DFT (LDA) run on SnGe3S6Se2 (space group R-3m, No. 166) (remark: doubtful: differences from other cells or methods may come from unequal k-meshes, smearings or other settings) finished: Voigt–Reuss–Hill shear modulus = 30.29 GPa, E_Hill = 76.06 GPa, c11 = 97.69 GPa, c12 = 33.60 GPa, c13 = 24.69 GPa, c33 = 105.5 GPa
rev-vdW-DF2 run on Ge2BiSb3Te8 (space group Pm, No. 6), neutral tellurium monovacancy (V_Te) (site 8 of 8), 28 atoms per supercell, pure elements as reference finished: formation energy E_f = 1.65 eV
DFT-PBE run on bcc Fe (space group Im-3m), (111) surface, 5.7 Å film finished: density of states N(E) averaged over approximately E_F ± 0.2 eV = 1.238 states/eV per atom, spin polarization ratio near the Fermi energy = -45.85 %, largest local spin magnetic moment μ_spin = 2.851 μ_B
hybrid DFT (HSE06) run on Pb3SnO4 (space group Pm, No. 6), sheet, thickness 1 layer finished: calculated band gap E_g = 3.19 eV
DFT (LDA) run on (111) cuprite Cu2O surface, film 4.9 angstroms in thickness finished: calculated minimum direct band gap = 0.821 eV [expt.: bulk Cu2O (Pn-3m): band gap 2.17 eV (300 K, direct)]
r²SCAN+D3(BJ)-ATM run on K2La2Zr3SnO12 (space group I4mm) finished: mean atomic volume = 13.8 Å^3/atom
DFT-PBE run on HfN (space group P6_3mc, No. 186) finished: density of states N(E) averaged over approximately E_F ± 0.2 eV = 0.669 states/eV per atom, ⟨v_F⟩ = 4.272 10⁵ m/s
EAM (force field) run on W4Ag (space group I4/mmm) finished: minimum optical phonon frequency ω_min at the Γ point (imaginary modes negative) = 105.4 1/cm
DFT (r2SCAN) run on Heusler Co2MnSi (space group Fm-3m) finished: net magnetization = 1.25 μB per atom [expt.: saturation moment per atom 1.235 μB (polycrystal, 4.2 K, magnetisation at 70 kOe)]
DFT (LDA) run on Co2GaAl (space group P4/mmm, No. 123) finished: density of states N(E) averaged over approximately E_F ± 0.2 eV = 0.535 states/eV per atom, ⟨v_F⟩ = 2.633 10⁵ m/s
rigid-ion Morse (force field) run on SnSiGe2O8 (space group P-1) finished: bulk modulus B = 270 GPa
PET-OMat-S (machine-learned potential) run on Ga3PAsSb (space group P3m1) finished: ΔE_f = -0.24 eV atom⁻¹